r²SCAN predicts that monoclinic HfZr₂TiO₈ (P2) (+0.75% shear strain between [010] and [001]) has a calculated smallest direct gap of 3.435 eV.
r²SCAN gives rock-salt BaS (Fm-3m) (+1.5% biaxial strain in the (001) plane) a calculated smallest direct gap of 2.656 eV. When unstrained BaS (NaCl structure, Fm-3m) is measured, the smallest direct gap is 3.94 eV (2 K, at X).
HSE06@PBE gives GaAl3N4 (Cm) (-0.5% biaxial strain in the (001) plane) a calculated smallest direct gap of 4.910 eV. Experimentally, Al0.75Ga0.25N (alloy, wurtzite, P63mc) has a band gap of 5.25 eV (film, 300 K, deep-UV photoluminescence).
HSE06@PBE gives HfO2 (P42/nmc) a calculated smallest direct gap of 6.530 eV. Measurements on HfO2 (monoclinic, P21/c) find a smallest direct gap of 5.61 eV (powder, 300 K, diffuse reflectance).